First-principles data

When monoclinic YP5 in #11 is calculated with r2SCAN+rVV10, the volume is 20.2 Å³/atom.

When tetragonal Ti4H5 in #111 is calculated with DFT (r2SCAN), the volume is 9.0 Å³/atom.

In experiments on Mg2Rh5GeB2 (P4/mbm), the volume is 12.61 Å³/atom (diffraction). When tetragonal Mg2Rh5GeB2 in #127 is calculated with DFT (r2SCAN), the volume is 12.7 Å³/atom.

We ran r2SCAN+rVV10 on orthorhombic ScSeS in #62 and found that its volume is 23.3 Å³/atom.